## layered hexagonal AlN in P63/mmc, (11-20) surface, 8.3 Å film
hybrid DFT (HSE06) results
calculated direct band gap: 3.077 eV
experimental value: AlN (F-43m): smallest direct gap = 5.93 eV (film, spectroscopic ellipsometry)

## stishovite (SiO2) in P4_2/mnm, (1 0 0) slab, thickness t = 12.6 Å
DFT-PBEsol results
average nearest-neighbor distance: 1.745 angstrom
slab thickness between the outermost nuclei: 12.29 angstrom
shortest nearest-neighbor distance: 1.692 angstrom

## Na1 Nb1 Se2 in P6_3/mmc, Ba_{Na}, 25% Ba doping, +1.2% biaxial strain in the (0001) plane
DFT-PBE results
remark: doubtful
total spin magnetic moment of the cell: 0.059 μB
maximum atom-resolved spin moment: 0.009 μB

## O4 Si1 Sn1 in P2_1, Ta_{Sn}, 1 out of 4
revTPSS results
calculated largest energy gap near the Fermi level: 1.774 eV
calculated electronic gap between occupied and empty levels: 0.219 eV

## Hf1 O1 S7 Ti3 in Amm2
DFT-PBE results
formation enthalpy: -1.41 eV per atom

## (1 0 0)-oriented Ge1 Ru2 Si1 surface in P2_1, thickness t = 9.5 Å
DFT-PBEsol results
E_vac − E_F: 4.67 eV

## Au2 Cu1 in P-3m1
DFT-PBEsol results
volume per atom: 15.3 Å³ per atom

## Ge1 Si1 in I-4m2, Si_{Ge}^{×} (next to 2 Ge and 2 Si), biaxial ε_∥ = -0.8% on (001), 30 atoms/cell
HSE06@PBE results
remark: doubtful: the k-points may have missed a band edge, or a crossing of bands
calculated largest energy gap near the Fermi level: 1.044 eV
calculated electronic gap between occupied and empty levels: 1.044 eV
experimental value: Si0.5Ge0.5 (alloy, amorphous): optical gap = 1.43 eV (film, hydrogenated a-Si,Ge:H, about 50 at.% Ge, magnetron sputtered, Tauc plot)

## Al1 As1 Ga1 In1 Sb2 in C222
DFT (r2SCAN) results
density of states N(E) averaged over approximately E_F ± 0.4 eV: 0.353 states/eV per atom

## (11-20)-oriented In2 N4 Sc1 Y1 surface in R-3m, thickness t = 8.3 Å
HSEsol results
calculated direct band gap: 0.868 eV

## Bi4 S3 Te3 in C2/m, freestanding sheet, 2-layer
PBE+D3(BJ) results
energy of cleavage: 0.38 J m⁻²

## Ge1 Si1 Ti1 Zr1 in P2_1/m
DFT-PBE results
remark: doubtful: it includes the strain energy of another functional's geometry
formation enthalpy: -0.74 eV per atom

## (0001)-oriented Cr1 N3 Sr3 surface in P6_3/m, thickness t = 5.2 Å
DFT-PBE results
remark: doubtful
electron affinity (EA): 1.90 eV

## wurtzite CdSe in P63mc, (11-20) surface, 6.4 Å film
PBEsol+D3(BJ) results
remark: doubtful: it includes the strain energy of another functional's geometry
γ_surf: 0.60 J m⁻²

## Hg1 Mn1 Se1 Te1 in P3m1
hybrid DFT (HSE06) results
remark: not the ground state
maximum atom-resolved spin moment: 4.463 μB

## Au2 O4 S1 in Fddd, freestanding sheet, 4-layer
hybrid DFT (HSE06) results
valence band maximum below the vacuum level: 6.23 eV